Computed values

1. EuMg2Sb2 [P-3m1]: r²SCAN unit-cell parameter a 4.702 Å, c 7.710 Å [measured: a = 4.695, c = 7.724 Å (X-ray diffraction)]
2. Ti4Ni2O [Fd-3m]: optB88-vdW unit-cell parameter a 11.292 Å [measured: a = 11.3 Å (E9_3)]
3. matlockite-type barium chlorofluoride: optB86b-vdW unit-cell parameter a 4.369 Å, c 7.218 Å [measured: a = 4.394 Å]
4. A15 IrTi3 [Pm-3n]: vdW-DF2 unit-cell parameter a 5.104 Å [measured: a = 5.008 Å (A15)]
5. zero-dimensional perovskite Cs4PbBr6 [R-3c]: vdW-DF3-opt2 unit-cell parameter a 13.556 Å, c 17.182 Å [measured: a = 13.722, c = 17.299 Å (293 K, diffraction)]
6. TlTaS3 [Pnma]: revPBE (remark: it relaxed far from the starting structure) unit-cell parameter a 10.867 Å, lattice constant b 3.552 Å, c 16.388 Å [measured: a = 9.228, b = 3.503, c = 14.209 Å (diffraction, on the paper's own axes)]
7. AlPd2 [Pnma]: OFR2 unit-cell parameter a 5.396 Å, lattice constant b 4.051 Å, c 7.781 Å
8. YAu2 [I4/mmm]: PBE unit-cell parameter a 3.751 Å, c 9.071 Å [measured: a = 3.691, c = 8.959 Å (MoSi2 type)]
9. lithium calcium aluminium fluoride [P-31c]: vdW-DF2 unit-cell parameter a 5.092 Å, c 9.764 Å [measured: a = 5, c = 9.65 Å (single crystal)]
10. PrPt [Pnma]: rev-vdW-DF2 unit-cell parameter a 7.356 Å, lattice constant b 4.613 Å, c 5.733 Å
11. beryllium orthosilicate [R-3]: HSE06 unit-cell parameter a 12.455 Å, c 8.233 Å [measured: a = 12.45, c = 8.23 Å (phenakite)]
12. tetragonal gadolinium dicarbide: BEEF-vdW unit-cell parameter a 3.767 Å, c 6.310 Å [measured: a = 3.71, c = 6.26 Å (CaC2 type)]
13. alpha-IrV: SCAN unit-cell parameter a 5.702 Å, lattice constant b 6.685 Å, c 2.799 Å [measured: a = 5.791, b = 6.756, c = 2.796 Å (diffraction, on the paper's own axes)]
14. Cu3CdTi4O12 [Im-3]: r²SCAN+D4 unit-cell parameter a 7.367 Å [measured: a = 7.384 Å (ceramic)]
15. Sc5Si3 [P6_3/mcm]: vdW-DF2 unit-cell parameter a 7.972 Å, c 5.932 Å [measured: a = 7.861, c = 5.812 Å (cell quoted from ICSD entry 23932)]
16. Co2O5Sr2 [Ima2]: optB88-vdW unit-cell parameter a 16.276 Å, lattice constant b 5.412 Å, c 5.339 Å [measured: a = 15.778, b = 5.574, c = 5.47 Å (diffraction, on the paper's own axes)]
17. CdCl2-type nickelous chloride: LAK unit-cell parameter a 3.535 Å, c 17.377 Å [measured: a = 3.481, c = 17.3 Å (CdCl2 type, 298 K)]
18. CaN2Zn2 [P-3m1]: r²SCANh unit-cell parameter a 3.438 Å, c 5.966 Å [measured: a = 3.464, c = 6.01 Å (powder X-ray diffraction)]
19. rocksalt uranium(II) oxide: PBE unit-cell parameter a 4.865 Å [measured: a = 4.92 Å (NaCl type, 298 K)]
20. C16 Zr2Ni [I4/mcm]: LAK unit-cell parameter a 6.571 Å, c 5.395 Å [measured: a = 6.483, c = 5.267 Å (CuAl2 (C16) type, 298 K)]
21. barium manganese arsenide [I4/mmm]: r²SCAN+rVV10 unit-cell parameter a 4.138 Å, c 13.383 Å [measured: a = 4.168, c = 13.468 Å (tetragonal ThCr2Si2-type, 300 K, neutron powder diffraction)]
22. NiAs-type PtSn [P63/mmc]: r²SCAN unit-cell parameter a 4.140 Å, c 5.474 Å [measured: a = 4.111, c = 5.446 Å (niggliite)]
23. eulytine (bismuth orthosilicate): optB86b-vdW unit-cell parameter a 10.312 Å [measured: a = 10.287 Å (diffraction)]
24. delafossite copper(I) gallium oxide [R-3m]: BLYP unit-cell parameter a 3.061 Å, c 17.428 Å [measured: a = 2.98 Å (delafossite)]